First-principles data

At the GGA-PBEsol level, ZrScGa4 (space group No. 191) shows a N(E) within ~0.2 eV of E_F of 0.287 states/eV per atom. According to PET-MAD-S 1.6 (machine-learned potential), AgCuS (space group Cmcm) has a formation enthalpy of -0.18 eV/atom. According to GGA-PBEsol, CdSe (space group R3m) has an atomic volume of 28.2 Å^3/atom. Experiment gives CdSe (P63mc) a volume of 28.05 Å³/atom (diffraction). According to r²SCAN, Ca2Pt2Li (space group No. 71) has a N(E) within ~0.2 eV of E_F of 0.322 states/eV per atom, a G_VRH of 31.43 GPa, an E_Hill of 81.99 GPa, a Hill-averaged Poisson ratio of 0.304, an aggregate compressional wave velocity V_P of 3.823 km/s and a transverse sound velocity v_t of the polycrystalline aggregate of 2.028 km/s. At the HSE06+D3(BJ) level, C8H8Br4 (space group P21/c) (at 0.5 GPa) shows a min. optical phonon freq. at Γ (imag. as negative) of 29.69 1/cm. According to r²SCAN, CdAlNO (space group No. 26) has a computed direct band gap of 1.932 eV. According to BEEF-vdW, ScMnCl5 (space group No. 15) (moments aligned in the same direction) has a magnetic moment per atom of 0.71 μB/atom. At the HSE level, Si5CSn4 (space group No. 160) (remark: doubtful: it includes the strain energy of another functional's geometry) shows a formation enthalpy of 0.41 eV/atom. At the r²SCAN level, InGa2AlP4 (space group P-42m) shows a lattice parameter along the a axis of 5.562 Å, a c-axis length of 5.581 Å, a calculated density of 3.897 g/cm3 and an avg. NN distance r_NN of 2.395 Å. At the LDA level, Y2Ag6Al (space group C2/m) shows a N(E) within ~0.2 eV of E_F of 0.499 states/eV per atom. At the LDA level, Mg4IrPdIn2 (space group No. 187) shows a formation enthalpy of -0.40 eV/atom. According to rVV10, C6H12AgN2O8 (space group No. 2) has a N(E) within ~0.4 eV of E_F of 0.097 states/eV per atom. According to revTPSS, La2Bi4O9 (space group C2) (remark: doubtful: it includes the strain energy of another functional's geometry) has a formation enthalpy of -1.97 eV/atom. According to HISS, Mn4Ni5 (space group No. 139) ((001) biaxial strain, ε = +3%) (remark: not the ground state) has a N(E) within ~0.2 eV of E_F of 0.361 states/eV per atom, a spin polarization P close to the Fermi level of -44.08 % and a maximum local spin moment of 4.010 μB. According to HSE06+D3(BJ), ScHSSe (space group No. 36) (+3% biaxial strain in (010), no Poisson relaxation) has an absorption edge at α = 10 μm⁻¹ of 3.180 eV, a R at 589 nm of 17.45 %, a n(589 nm) of 2.435, a k (589 nm) of 0.000, a n(193 nm) of 1.658 and a k (193 nm) of 1.360. At the r²SCAN+rVV10 level, Sc2Al2B3N7 (space group No. 44) (using the Ga2Al2B3N7 cell parameters) shows an electron effective mass m* of 0.49 mₑ. At the LDA level, Fe2CoGe (space group No. 216) ((110) biaxial strain, ε = +2%) shows an atomic volume of 11.1 Å^3/atom. At the PBE0-1/3 level, NaF5 (space group No. 141) shows a computed direct band gap of 3.777 eV and a median photon energy of the optical transitions of 4.164 eV. According to HSE, PbWS2Se2 (space group C2/m) has a N(E) within ~0.2 eV of E_F of 0.299 states/eV per atom. At the r²SCAN+rVV10 level, PdGeO3 (space group No. 12) shows a formation enthalpy of -1.25 eV/atom. According to r²SCAN-L, YAu2Zn5 (space group Immm) has a N(E) within ~0.2 eV of E_F of 0.362 states/eV per atom. At the r²SCAN level, CoMgIn3 (space group Pm-3m) shows a lattice parameter along the a axis of 4.918 Å, a calculated density of 5.969 g/cm3 and an avg. NN distance r_NN of 2.663 Å. At the LDA (VWN) level, Ag2Tl (space group Cmcm) shows a N(E) within ~0.2 eV of E_F of 0.275 states/eV per atom. At the GGA-PBEsol level, SnSeO (space group No. 144) shows an electron effective mass m* of 0.23 mₑ.